Crystal; Space group; Case; Theory; Remark; Result; experimental value
ordered CoGe0.5Si0.5; R3, #146; zinc incorporated on the germanium sublattice (Zn_{Ge}) (site 2 of 2), 1 of 8 replaced; r2SCAN; doubtful: the moment doesn't fit the electron count, so bands are partly filled on this k-mesh; "net spin magnetization integrated over the cell 3.838 μ_B; largest on-site spin moment 0.839 μ_B"; -
BaGa4Ir2Pd; R-3m, #166; -; BEEF-vdW; -; electronic DOS in a window of about ±0.2 eV centered on the Fermi energy 0.358 states/eV per atom; -
Ag6Ca5Sr; P2/m, #10; neutral strontium-on-calcium antisite (Sr_{Ca}) (site 2 of 3), 24-atom host supercell; r2SCAN+rVV10+SOC; -; electronic DOS in a window of about ±0.4 eV centered on the Fermi energy 0.657 states/eV per atom; -
Ag3Ba2MgZn4; P-4m2, #115; neutral zinc self-interstitial (Zn_{i}), 30-atom host supercell, chemical potentials taken from the elemental phases; SOGGA; doubtful: it includes the strain energy of another functional's geometry; E_form 0.19 eV; -
Ba3NbO9Ti2; P-3m1, #164; neutral titanium vacancy (V_{Ti}), 30-atom host supercell, chemical potentials taken from the elemental phases; PET-MAD-S 1.6 (machine-learned potential); -; E_form 9.74 eV; -
CuInSe2; I-42m; -; OFR2; -; E_form -0.41 eV per atom; CuInSe2 (I-42d): formation enthalpy -200 kJ/mol, or -0.52 eV/atom
La9InAl2; P4/mmm; Y substituting for La (site 3 of 4), 1 in 18; PBEsol; -; ΔE_sub 0.09 eV; -
orthorhombic InS; Pnnm, #58; silver incorporated on the sulfur sublattice (Ag_{S}), 1 of 16 replaced; PBEsol; doubtful; ΔE_sub 2.39 eV; -
LaZn3Al; I4mm; (100) surface, 6.5 Å film; PBEsol; -; calculated E_gap 0.00 eV; -
BaSr2Lu4O9; R3; -; MACE-MPA-0 (machine-learned potential); -; incompressibility 116 GPa; -
ordered Hf0.5Ti0.5N; R-3m, #166; neutral hafnium-on-titanium antisite (Hf_{Ti}), 28-atom host supercell; HSE06; -; electronic DOS in a window of about ±0.4 eV centered on the Fermi energy 0.312 states/eV per atom; -
CoIr3(11-20); R-3m, #166; film 6.7 angstroms in thickness; PBEsol; -; work function 4.73 eV; -
AuCoF6; P-1; sheet, 2 layers; rMS-RPBEl; -; total magnetic moment per atom 0.50 μB/atom; -
CuMoO4-III; P-1, #2; fluorine incorporated on the oxygen sublattice (F_{O}) (next to 1 Cu and 1 Mo), 1 of 16 replaced; optPBE-vdW; "not the ground state; doubtful: it includes the strain energy of another functional's geometry"; ΔE_sub -1.30 eV; -
Ga3RuTb; Pm-3m, #221; neutral interstitial oxygen (O_{i}), 30-atom host supercell; r2SCAN; -; "electronic DOS in a window of about ±0.4 eV centered on the Fermi energy 0.469 states/eV per atom; spin polarisation of the electronic states near the Fermi level -20.03 %; net spin magnetization integrated over the cell 36.14 μ_B; largest on-site spin moment 5.881 μ_B"; -
O3SbSm3(100); C2/m, #12; film 11.9 angstroms in thickness; PBEsol; -; surface energy σ 0.60 J m-2; -
As2LaNi(100); P4/nmm, #129; film 7.9 angstroms in thickness; HSE12; -; electronic DOS in a window of about ±0.2 eV centered on the Fermi energy 0.336 states/eV per atom; -
Ba2CoO6U; Fm-3m, #225; -; PBEsol; -; "unit-cell edge length a 8.269 Å; mass density 7.843 g/cm^3; average nearest-neighbor distance 2.229 Å; average distance between Ba and its 12 nearest neighbours 2.924 Å"; a = 8.374 Å (experimental value quoted from Galasso)
BiBrPo; P3m1, #156; -; rVV10; -; lowest q = 0 optical phonon frequency ν_opt (minus sign if imaginary) 65.71 cm⁻¹; -
Cd2HgSeTe2; C2, #5; neutral mercury-on-tellurium antisite (Hg_{Te}), 24-atom host supercell, chemical potentials taken from the elemental phases; TM; doubtful: it includes the strain energy of another functional's geometry; E_form 1.53 eV; -
HfIrPdSc(110); F-43m, #216; film 4.6 angstroms in thickness; MVS; -; work function 3.70 eV; -
ordered K0.75Rb1.25PdSSe; P1, #1; -; PBEsol; -; mixing energy relative to Rb2PdSSe and K2PdSSe in the Cm structure 2.557 meV per atom; -
fergusonite NbO4Y; C2/c, #15; potassium incorporated on the yttrium sublattice (K_{Y}), 1 of 4 replaced; r2SCAN+rVV10; -; ΔE_sub 10.63 eV; -
ordered Mg2.5Zn0.5In; C2/m, #12; tin incorporated on the indium sublattice (Sn_{In}), 1 of 8 replaced; LDA; -; electronic DOS in a window of about ±0.4 eV centered on the Fermi energy 0.366 states/eV per atom; -
AlP3; R-3m; -; r2SCAN; -; "unit-cell edge length a 7.140 Å; cell parameter along the c axis 9.316 Å; mass density 2.905 g/cm^3; average nearest-neighbor distance 2.274 Å; minimum atomic pair distance r_min 2.202 Å"; -
Ga4NiRuY2; Amm2, #38; lanthanum incorporated on the yttrium sublattice (La_{Y}) (next to 10 Ga and 3 Ni), 1 of 8 replaced; HSE06; -; ΔE_sub 0.40 eV; -
B2Cr; P63/mmc, #194; neutral boron vacancy (V_{B}) (site 2 of 3), 48-atom host supercell; r2SCAN; -; electronic DOS in a window of about ±0.4 eV centered on the Fermi energy 0.393 states/eV per atom; -
Y2RuCo; Fm-3m; (110) surface, 11.8 Å film; HSE06; doubtful; work function 3.29 eV; -
Cu2O4Sr; I41/a, #88; selenium incorporated on the oxygen sublattice (Se_{O}), 1 of 16 replaced; LDA; doubtful: it includes the strain energy of another functional's geometry; ΔE_sub 3.17 eV; -
ordered Mg0.5Zn0.5CN2; I212121, #24; -; HSE06; -; calculated E_gap 5.06 eV; -
Au3Mg2Ti(110); P4/mmm, #123; film 8.9 angstroms in thickness; mBEEF; doubtful; spin polarisation of the electronic states near the Fermi level 10.30 %; -
BBi2Sc4(001); I4/mmm, #139; film 15.0 angstroms in thickness; PBEsol; -; surface energy σ 0.56 J m-2; -